Simulation summary

Calculations on WV₄ (space group I4/m, No. 87) with HSE06 yield a lowest zone-centre optic mode frequency (negative when imaginary) of 167.4 cm⁻¹.
With r2SCAN, we obtain for Cu₃PtTi₄ (space group Pmm2, No. 25) a formation energy of -0.35 eV/atom.
With PBEsol, we obtain for CeSi (cerium monosilicide) (space group Pnma, No. 62) (+0.8% [010] uniaxial strain) a net spin moment of 0.27 Bohr magnetons per atom. Experiment gives unstrained CeSi (orthorhombic FeB-type, Pnma) a saturation moment per atom of 0.875 μB (single crystal).
Calculations on HgCdSSe (space group P3m1, No. 156) ((0001)-plane biaxial strain: -2.4%, cell clamped out of plane) with r2SCAN yield a mean nearest-neighbour distance of 2.549 Å, a minimum first-shell coordination distance d_min of S of 2.522 Å and a maximum first-shell bond length around sulfur of 2.530 Å.
With MACE-MPA-0 (machine-learned potential), we obtain for EuPtGe3 (space group I4mm) (+2.25% shear strain between [100] and [001]) an E_strain of 1.277 meV/atom and a shear stress τ of 0.878 GPa.
With HSE06, we obtain for Au₄V (space group C2/m, No. 12) (ε_biax = -1.6% in the (001) plane) a calculated bandgap energy of 0.00 eV.
Calculations on Ni₂Co₃Mn₃ (space group Immm, No. 71) (ε_biax = +2% in the (100) plane) with PBEsol yield an average volume per atom of 11.0 Å³ per atom.
Calculations on Ga₂ScLuO₆ (space group P-3, No. 147) with mBEEF yield a hole effective mass (harmonic mean over directions) of 1.528 m₀.
Calculations on C28F14O6 (space group P21/c) with MS-PBEl yield a calculated bandgap energy of 1.08 eV.
With PBEsol+D3(BJ), we obtain for GaSe (gallium selenide) (space group Fm-3m, No. 225) a DOS within ~0.2 eV of E_F of 0.379 states/eV per atom, a mean carrier speed at the Fermi energy of 10.67 10⁵ m/s and a ΔE (vs. I4/mmm phase) of -1.88 meV/atom.
With r2SCAN, we obtain for CaSrS₂O₈ (space group R-3, No. 148) an average volume per atom of 12.9 Å³ per atom.
With r2SCAN, we obtain for Al₂In₃P₂N₂As (space group Pm, No. 6) (+1% [001] uniaxial strain) an a-axis length of 6.578 Å, a unit-cell parameter b of 3.801 Å, a unit cell dimension c of 15.82 Å, a crystal density of 4.777 g/cc, a mean nearest-neighbour distance of 2.197 Å and a minimum first-shell coordination distance d_min of Al of 1.892 Å.
With r2SCAN, we obtain for GaV₂C (space group P6₃/mmc, No. 194) (ε_biax = +2% in the (0001) plane) an ε_zz (z normal to the (0001) plane) of -1.537 %.
With r2SCAN+rVV10, we obtain for Ga₄Mn₃PdY₂ (space group P-4m2, No. 115) a net spin moment of 1.14 Bohr magnetons per atom.
Calculations on Li2Sc2SiS6 (space group Cc) with r2SCAN yield a Hill-averaged shear modulus G_H of 14.67 GPa, a Hill-averaged Young's modulus of 38.12 GPa, a VRH Poisson's ratio of 0.299, a longitudinal sound speed in the polycrystalline material of 4.765 km/s and a transverse sound velocity v_t of the polycrystalline aggregate of 2.549 km/s.
Calculations on Be₂CsI₅ (space group C2, No. 5) with r2SCAN yield an elastic Debye temperature θ_D of 119.2 K.